Task: estimate the r2SCAN result for Ga<sub>5</sub>PAsSb<sub>3</sub> (R3m) (fixed Al<sub>5</sub>PAsSb<sub>3</sub> cell).
Answer: DOS near E<sub>F</sub> (about ±0.2 eV) 0.026 states/eV per atom

Measurements on PdO (P42/mmc) find a volume of 12.23 Å³/atom (diffraction).
Q: What does LDA give for tetragonal PdO (P4<sub>2</sub>/mmc)?
A: The V/N is 11.9 A^3/atom.